r2SCAN predicts that intermetallic NbMo2 (space group I4/mmm) has an unscreened intraband plasma energy of 7.29 eV, a minimum unscreened ħω_p over polarizations of 6.80 eV, a position of the lowest plasmon resonance of 11.09 eV, a −ε′/ε″ (633 nm) of 0.03, a solar absorptivity of the opaque material of 34 % and a T_vis of a 10 nm film of 15 %.
r2SCAN predicts that intermetallic SrPtAl2 (space group Cmcm) (remark: metallic, and in good metals electrons carry most of the heat) has a K/μ of 1.66, a longitudinal sound velocity of 4.32 km s⁻¹, a transverse sound velocity of 2.50 km s⁻¹, a mean sound velocity vm of 2.77 km s⁻¹, a Debye temperature (ΘD) of 293 K and a κ_min of 0.65 W m⁻¹ K⁻¹.
r2SCAN predicts that Y3Ru2Au (space group P4/mmm) has an electronic density of states N(EF) with SO coupling of 0.51 per eV per atom.
r2SCAN predicts that Cu2AsS3 (space group Cmc21) has a centroid of the occupied S 3p PDOS (EF = 0) of -3.80 eV.
r2SCAN gives SrNi5Zn7 (space group Imm2) an enthalpy of formation of -0.20 eV/atom.
r2SCAN predicts that Rb2Sb2OF10 (space group P21/c) has an n-type DOS effective mass of 0.84 m_e, a conduction band effective density of states Nc at 300 K of 1.9e+19 per cm³, an energy separation to the next conduction band of 0.21 eV, a valence-band density-of-states effective mass of 36 m_e, a NV (300 K) of 5.4e+21 per cm³ and an E(VB) − E(VB−1) of 0.00 eV.
r2SCAN shifted to the HSE06 gap gives HgCdGe2O6 (space group C2/c) an index of refraction at 589 nm along a principal axis tilted 19° from a of 1.89, an index of refraction for b-polarized light (589 nm) of 1.91 and a refractive index n for 589 nm light polarised at 38° to the c axis of 2.01.
r2SCAN predicts that intermetallic GdRh2In (space group P4/mmm) has a real part of the dielectric constant at a wavelength of 633 nm of -0.02 and an imaginary relative permittivity (2nk) at 633 nm of 24.
r2SCAN gives intermetallic HfZrAg3 (space group P4/nmm) a K0 of 124 GPa.
r2SCAN gives cesium scandium molybdate (space group P-3m1) an E(VB) − E(VB−1) of 0.02 eV.
r2SCAN+U gives Cs3VCl6·4H2O (space group Immm) a net magnetization of 0.09 μB per atom.
r2SCAN gives ordered ScZr0.5Ti0.5P2 (space group P2/m) an unscreened intraband plasma energy of 4.51 eV, a minimum unscreened ħω_p over polarizations of 4.29 eV, a position of the lowest plasmon resonance of 18.43 eV, a solar absorptivity of the opaque material of 53 %, a T_vis of a 10 nm film of 36 % and a bandwidth of hyperbolic dispersion of 0.00 eV.
r2SCAN predicts that Lu6UO12 (lutetium uranium oxide) (space group R-3) has a Lu 5d orbital occupancy per atom of 1.2, a centre of gravity of the occupied Lu 5d states with respect to the top of the valence band of -2.66 eV, a Lu 4f orbital occupancy per atom of 14, a centre of gravity of the occupied Lu 4f states with respect to the top of the valence band of -1.70 eV, a U 6d orbital occupancy per atom of 1.7 and a centre of gravity of the occupied U 6d states with respect to the top of the valence band of -3.82 eV.
r2SCAN+U gives blödite-type Na2Ni(SO4)2·4H2O a TCW of -0.25 K.
r2SCAN gives Ca3GaP3 (calcium gallium phosphide) (space group Cmce) a closest Ga–P contact distance of 2.37 Å and a closest Ca–P contact distance of 2.90 Å.
r2SCAN gives intermetallic CoNi5 (space group P4/mmm) a modulus of rigidity of 107 GPa, an E of 276 GPa, a negative ratio of transverse to axial strain of 0.29, a mass density of 9.26 g/cc, a bulk modulus of 223 GPa and a universal anisotropy index A^U of 1.1.
r2SCAN+rVV10 predicts that SrLaAuTeSe2 (space group Cmcm) has an n-type DOS effective mass of 1.2 m_e, a conduction band effective density of states Nc at 300 K of 3.4e+19 per cm³, an energy separation to the next conduction band of 0.00 eV, a hole effective mass mh* of 0.61 m_e, a valence-band density-of-states effective mass of 1.2 m_e and a NV (300 K) of 3.4e+19 per cm³.
r2SCAN+rVV10 shifted to the HSE06 gap predicts that C6H4CuN4O2 (space group P212121) has a direct absorption edge (α = 1 μm⁻¹) of 3.07 eV, a calculated blueshift of the absorption onset from the bandgap of 0.02 eV, a direct absorption edge (α = 10 μm⁻¹) of 3.13 eV, an absorption coefficient at 589 nm from direct transitions of 0.00 per μm and a limiting efficiency of a 0.5-micrometre-thick solar cell based on the direct absorption spectrum of 3.1 %.
r2SCAN+rVV10 predicts that Ag2IF·H2O (space group P21) has a K0 of 36 GPa.
HSE06 gives BiHgO2Br (space group P21/m) a calculated band gap Eg of 2.64 eV.
r2SCAN predicts that Mg2TiZn3 (space group P4/mmm) has a position of the reflectivity dip of 470 nm and a minimum reflectance of the dip of 56 %.
r2SCAN gives Li3Au5 (space group Cmmm) a Bader volume averaged over Li sites of 3.2 Å3 and a Bader volume averaged over Au sites of 23.1 Å3.
r2SCAN gives intermetallic Ti5Ga3Al (space group P63/mcm) a Ti 3d PDOS at EF (states/eV/Ti atom) of 0.89, a Ga 4s PDOS at EF (states/eV/Ga atom) of 0.017, a Ga 4p PDOS at EF (states/eV/Ga atom) of 0.19 and an Al 3p PDOS at EF (states/eV/Al atom) of 0.23.
r2SCAN predicts that manganese aluminum (space group I41/amd) has an interband part of Im ε(ω) at a photon energy of 0.5 eV of 31, an interband part of Im ε(ω) at a photon energy of 0.75 eV of 32, an interband part of Im ε(ω) at a photon energy of 1 eV of 30, an interband part of Im ε(ω) at a photon energy of 1.25 eV of 27, an interband part of Im ε(ω) at a photon energy of 1.5 eV of 23 and an interband part of Im ε(ω) at a photon energy of 2 eV of 17.
r2SCAN+rVV10 predicts that La6As3P2O (space group C2/m) has a spectral reflectance R(λ) at 450 nm of 30 %, a spectral reflectance R(λ) at 550 nm of 30 %, a spectral reflectance R(λ) at 633 nm of 33 % and a spectral reflectance R(λ) at 650 nm of 33 %.
r2SCAN+rVV10 predicts that C28H36S2 (space group P-1) has a volume of 8.5 Å3/atom.
r2SCAN gives Sc5Ga2Te2 (scandium gallium telluride) (space group Cmce) a volume of 22.2 Å3/atom.
When Cs2SnI4Br2 (alloy, Fm-3m) is measured, the optical gap is 1.4 eV (film, UV-vis-NIR absorption edge). HSE06 gives Cs2SnI4Br2 (space group C2/m) a calculated band gap Eg of 1.02 eV.
r2SCAN gives TiSn2V2S6 (titanium tin vanadium sulfide) (space group C2/m) a modulus of rigidity of 30.0 GPa, an E of 76.3 GPa, a negative ratio of transverse to axial strain of 0.27, a mass density of 4.15 g/cc, a bulk modulus of 55.4 GPa and a universal anisotropy index A^U of 0.77.
r2SCAN+rVV10 shifted to the HSE06 gap gives Hg3As2Br2 (space group P-1) a refractive index n for 589 nm light polarised at 43° to the c axis of 3.03, an index of refraction at 589 nm along a principal axis tilted 61° from a of 3.56 and a n(589 nm) at 34° from the b axis of 3.76.
r2SCAN gives Y5Co2Zn (space group I4/mcm) a mean net atomic charge of Y from Bader analysis of 1.27 e, a mean net atomic charge of Co from Bader analysis of -2.02 e and a mean net atomic charge of Zn from Bader analysis of -2.34 e.
r2SCAN+U gives VB2O4 (space group C2/c) a hole band mass in a direction inclined at 5° to [001] of 4.0 m_e, a hole effective mass at 5° from the normal to the bc plane of 15 m_e and an effective mass of holes in the b direction of 15 m_e.